First-principles data

sinoite (N2OSi2); CHGNet 0.3.0 (machine-learned potential); volume per atom 12 Å³ per atom [observed: volume 11.81 Å³/atom (diffraction)]
As2CdSrZn (space group P3m1, No. 156), +1% biaxial strain in the (0001) plane; PBEsol; unit cell dimension a 4.363 Å; lattice parameter c 7.216 Å; density 5.796 g/cm3; average nearest-neighbor distance ⟨dNN⟩ 2.739 Å; minimum first-shell coordination distance d_min of Sr 3.127 Å; distance from strontium to the furthest atom in its first coordination sphere 3.137 Å
pyrite-type MgTe2 (space group Pa-3), +1.5% biaxial strain in the (111) plane, other dimensions held; PET-OMat-S+D3(BJ) (machine-learned potential); E_strain 4.131 meV per atom; average in-plane stress (σxx + σyy)/2 (tensile > 0) 1.484 GPa
O1-NiO2 (space group P-3m1, No. 164), +0.75% biaxial strain in the (0001) plane; PBE+D3(BJ) (remark: doubtful); lattice parameter c 4.358 Å
CoMo7 (space group Cmmm, No. 65); MACE-MPA-0 (machine-learned potential); volume per atom 15 Å³ per atom
SrC2N2S2 (space group C2/c); r²SCAN; minimum first-shell coordination distance d_min of S 1.617 Å; distance from sulfur to the furthest atom in its first coordination sphere 1.617 Å
AlGa2P3 (space group Cm, No. 8); PBEsol; density 3.550 g/cm3; average nearest-neighbor distance ⟨dNN⟩ 2.357 Å; unit cell dimension a 6.673 Å; unit-cell edge length b 11.56 Å; lattice parameter c 6.673 Å; β angle of the conventional unit cell 109.5 °
SSeZr (space group P-6m2, No. 187); PBE+D3(BJ); lowest Γ-point phonon frequency excluding acoustic modes (imaginary reported as negative) 24.31 1/cm
Pb3Si3Sn2 (space group R3m, No. 160); PET-OMAD-S (machine-learned potential); lowest Γ-point phonon frequency excluding acoustic modes (imaginary reported as negative) 18.40 1/cm
AlO4Ta (space group P-4m2, No. 115), at 4.5 GPa; SevenNet-0 (machine-learned potential); volume per atom 10 Å³ per atom [observed: AlO4Ta (C2/m) at ambient pressure: volume 11.73 Å³/atom (diffraction)]
Co3Fe2Pd3 (space group P-4m2, No. 115); PET-OMat-S (machine-learned potential) (remark: without LO-TO splitting); highest-frequency Γ mode without LO–TO splitting 241 1/cm
Zn2SSe (space group P-4m2); PBEsol; lowest Γ-point phonon frequency excluding acoustic modes (imaginary reported as negative) 69.44 1/cm
Lu3Si3V2 (space group Cmcm, No. 63); PBE; calculated Eg sampled on the k-grid (possibly larger than the full-zone gap, set to 0 when less than 0.1 eV) 0.00 eV
Cd2MgMn3Te6 (space group P4/mmm, No. 123), at 1 GPa; PBE; net magnetization 1.2 μ_B/atom
CuPd2Sn (space group P-6m2, No. 187); PBEsol; unit cell dimension a 3.843 Å; lattice parameter c 5.509 Å; density 9.310 g/cm3; average nearest-neighbor distance ⟨dNN⟩ 2.599 Å [observed: CuPd2Sn (cabriite, Pmmm): density 11.1 g/cm³]
InGaSeS (space group P3m1), at 2 GPa; PBE+D3(BJ); unit cell dimension a 3.760 Å; lattice parameter c 15.65 Å; density 5.121 g/cm3; average nearest-neighbor distance ⟨dNN⟩ 2.489 Å; minimum first-shell coordination distance d_min of In 2.501 Å; distance from indium to the furthest atom in its first coordination sphere 2.598 Å
O4TaV (space group Cmmm, No. 65); LDA; calculated E_gap 0.0 eV
D022 TiAl3 (space group I4/mmm), -1.6% uniaxial strain along [110]; PBE; volume per atom 16 Å³ per atom
MgO6Sr2W (space group I4/m, No. 87), +1% biaxial strain in the (001) plane; PBEsol; E_strain 1.649 meV per atom; average in-plane stress (σxx + σyy)/2 (tensile > 0) 2.368 GPa
Pb3Si (space group P-4m2, No. 115); RPBE; N(E) within ~0.2 eV of EF 0.319 states/eV per atom; average electron speed at the Fermi level 5.683 10⁵ m/s
O5SnW (space group Pmn21, No. 31), -2% biaxial strain in the (001) plane; vdW-DF2; calculated minimum direct energy gap 1.058 eV
AuBiSe4 (space group P2/m, No. 10); PBEsol; average distance from the Se site to its first coordination shell 2.906 Å
WZ InP, +2% biaxial strain in the (0001) plane, other dimensions held; PBEsol (remark: without LO-TO splitting); highest-frequency Γ mode without LO–TO splitting 315 1/cm [observed: unstrained InP (zinc blende (B3), F-43m): highest zone-centre phonon 306.9 cm⁻¹ (confocal micro-Raman)]
Mo2S3Se (space group P3m1), +3% uniaxial strain along [1-100], other dimensions held; MACE-MPA-0+D3(BJ) (machine-learned potential); E_strain 13.12 meV per atom; longitudinal stress in uniaxial tension (+) or compression (−) 7.324 GPa
ordered Ga1.5Al0.5O3 (space group R3, No. 146), -1% biaxial strain in the (0001) plane; LDA; average electron effective mass 0.29 m_e
O2Ti (space group P3121, No. 152), +1.5% uniaxial strain along [0001], other dimensions held; Buckingham (force field); E_strain 1.409 meV per atom; longitudinal stress in uniaxial tension (+) or compression (−) 1.398 GPa
Cd2Rh (space group P4/mmm, No. 123), +1.6% biaxial strain in the (001) plane; PBEsol; N(E) within ~0.2 eV of EF 0.403 states/eV per atom; average electron speed at the Fermi level 6.876 10⁵ m/s; E_strain 4.175 meV per atom; average in-plane stress (σxx + σyy)/2 (tensile > 0) 2.280 GPa
K6S4Zn (space group P63mc, No. 186); PBE (remark: doubtful); harmonic average of the effective mass of holes over crystal directions 1.379 m_e
Ga (space group Fm-3m); PBE; volume per atom 19 Å³ per atom [observed: Ga (Cmcm): volume 18.63 Å³/atom (220 K, diffraction)]
moissanite-6H (CSi), started as P63mc (form 2); EDIP (force field); volume per atom 10 Å³ per atom [observed: volume 10.36 Å³/atom (6-layer polytype, diffraction)]
MnO4RbV (space group R-3, No. 148); PBE+U; net magnetization 0.0 μ_B/atom
NbSi6TiV (space group P2, No. 3); PBEsol; N(E) within ~0.2 eV of EF 0.297 states/eV per atom